First-principles data

Al$_{2}$CaSiGeO$_{8}$ in P3 | SCAN+rVV10 | volume 13.1 Å³ per atom
Pt$_{4}$Ge$_{4}$Te$_{3}$S in R3 | r2SCAN+SOC | volume 20.0 Å³ per atom
MoPt3 in R-3m | DFT (r2SCAN) | volume 15.3 Å³ per atom
CaLiBO$_{3}$ in P$\bar{1}$ | DFT (r2SCAN) | volume 11.1 Å³ per atom [experimental value: CaLiBO3 (Pbca): volume = 10.30 Å³/atom (diffraction)]